| Crystal | Symmetry | Case | Functional | Remark | Result | expt. |
|---|---|---|---|---|---|---|
| Y2AgSn | P4/mmm | - | DFT-HSE06 | - | ΔHf -0.59 eV atom⁻¹ | - |
| hexagonal YAlSi | P-6m2, no. 187 | - | DFT-r2SCAN | - | volume 20.1 Å^3/atom | YAlSi (Cmcm): volume = 19.57 Å³/atom (diffraction) |
| rhombohedral SnHg3SeTe3 | R3m, no. 160 | - | DFT-r2SCAN | - | density of electronic states g(E) within roughly 0.2 eV on either side of the Fermi level 0.291 states/eV per atom | - |
| scheelite-type lutetium orthovanadate | - | - | DFT-HSE06 | - | lattice parameter a 4.970 angstrom; cell length c 11.05 angstrom; density 7.054 g cm⁻³; avg. NN distance rNN 1.810 angstrom; average distance from Lu to its 8 nearest neighbors 2.333 angstrom | LuVO4 (zircon-type, I41/amd): density = 6.266 g/cm³ (single crystal, 296 K, X-ray density, single-crystal X-ray diffraction) |
| tetragonal LaCoAl5 | P4/mmm, no. 123 | - | DFT-HSE06 | - | lowest optical phonon frequency at Γ (imaginary shown as negative) 135.8 cm^-1 | - |
| CdPb3Sn2S6 | Pm | - | BLYP | - | volume 28.7 Å^3/atom | - |
| cubic ordered Sn0.5Ge0.5 | F-43m, no. 216 | at 1 GPa | WC | - | calculated bandgap energy 0.00 eV | - |
| rhombohedral Cd6ZnS2Se5 | R3m, no. 160 | - | DFT-HSE06 | - | calculated bandgap energy 1.59 eV | - |
| C15 LaPt2 | Fd-3m | - | vdW-DF3-opt1 | without LO-TO splitting | maximum zone-center phonon frequency (no LO-TO splitting) 205 cm^-1 | - |
| rhombohedral CsInI2 | R-3m, no. 166 | - | PET-MAD-S 1.6 (machine-learned potential) | - | volume 49.5 Å^3/atom | - |
| monoclinic ordered SrPbGeSb1.5As0.5 | Cm, no. 8 | - | DFT-PBEsol | - | ΔHf -0.36 eV atom⁻¹ | - |
| monoclinic ordered AuBr1.5Cl0.5 | Pm, no. 6 | - | rVV10 | - | lowest optical phonon frequency at Γ (imaginary shown as negative) 19.45 cm^-1 | - |
| rhombohedral K5AuBi2 | R-3m, no. 166 | - | MACE-MPA-0+D3(BJ) (machine-learned potential) | - | elastic stiffness coefficient c44 2.86 GPa; polycrystalline Poisson's ratio ν (Hill average) 0.345 | - |
| W3Mo5 | P-4m2 | - | EAM (force field) | - | elastic stiffness coefficient c44 127.8 GPa; polycrystalline Poisson's ratio ν (Hill average) 0.303; speed of sound (longitudinal, polycrystalline) 5.943 km/s; vt (polycrystal) 3.160 km/s; Debye temperature from elastic wave velocities 418.8 K | - |
| tetragonal TaNi6Al | P4/mmm, no. 123 | - | MACE-MPA-0 (machine-learned potential) | - | bulk modulus 199 GPa | - |
| rhombohedral erbium oxyfluoride | R-3m, no. 166 | - | mTASK | - | magnetic moment per atom 1.00 μB/atom | - |
| orthorhombic WPt2Ni | Pmmm, no. 47 | - | DFT-r2SCAN | - | lattice parameter a 2.731 angstrom; b-axis length 3.874 angstrom; cell length c 5.343 angstrom; density 18.59 g cm⁻³; avg. NN distance rNN 2.652 angstrom | - |
| trigonal PdAuSn2 | P-3m1, no. 164 | - | rMS-RPBEl | - | density of electronic states g(E) within roughly 0.2 eV on either side of the Fermi level 0.342 states/eV per atom | - |
| tetragonal YScAl2N4 | P4/mmm, no. 123 | - | DFT-PBEsol | - | ΔHf -1.29 eV atom⁻¹ | - |
| cubic Sn7C | P-43m, no. 215 | - | DFT (LDA) | without LO-TO splitting | maximum zone-center phonon frequency (no LO-TO splitting) 433 cm^-1 | - |
| rhombohedral NbMoCN | R3m, no. 160 | - | PET-OMat-S (machine-learned potential) | without LO-TO splitting | maximum zone-center phonon frequency (no LO-TO splitting) 680 cm^-1 | - |
| Ta2Zr2MoP5 | P-6m2 | - | SCAN | - | calculated bandgap energy 0.00 eV | - |
| Ti5Mo | Cmmm | - | PET-OMat-S (machine-learned potential) | - | ΔHf -0.02 eV atom⁻¹ | - |
| BeCu2GeS4 | I-42m | - | SOGGA | - | volume 16.6 Å^3/atom | - |
| rhombohedral niobium gallium carbide | R-3m, no. 166 | - | DFT-PBEsol | - | electrical resistivity at 300 K 24.6 μΩ·cm | - |
| TiZn2Ga | P4/mmm | - | DFT-PBEsol | - | ρ × λ (directional average) 14.47 10⁻¹⁶ Ω m²; basal-plane ρλ 13.29 10⁻¹⁶ Ω m²; ρ0 × λ (∥ c) 17.61 10⁻¹⁶ Ω m²; polycrystalline Poisson's ratio ν (Hill average) 0.235; speed of sound (longitudinal, polycrystalline) 5.559 km/s; vt (polycrystal) 3.273 km/s | - |
| monoclinic Sn2PtS4Se2 | C2/m, no. 12 | under biaxial strain of -1% in the (100) plane | r2SCAN50 | - | calculated bandgap energy 3.21 eV | - |
| tetragonal In2SeI4 | I4/mmm, no. 139 | - | DD-RSH-CAM | - | calculated direct band gap 2.186 eV | - |
| Ni2GaAl | P4/mmm | - | DFT-PBEsol | - | density of electronic states g(E) within roughly 0.2 eV on either side of the Fermi level 0.429 states/eV per atom; avg. Fermi velocity vF 6.927 10⁵ m/s; Drude ħω_p (rms average over x, y and z) 7.183 eV; ħω_p,ab 7.332 eV; intraband plasma frequency ωp (E ∥ c) 6.875 eV; ρ × λ (directional average) 7.255 10⁻¹⁶ Ω m² | - |
| tetragonal ordered Cu4Sn0.5Si0.5 | P4/m, no. 83 | - | DFT-r2SCAN | - | volume 12.5 Å^3/atom | - |
| monoclinic Cd2HgSe3 | Cc, no. 9 | under biaxial strain of +1.5% in the (001) plane | DFT-HSE06 | - | volume 29.7 Å^3/atom | - |
| trigonal BaSr2MgSi2O8 | P-3m1, no. 164 | - | SevenNet-l3i5 (machine-learned potential) | - | ΔHf -2.98 eV atom⁻¹ | - |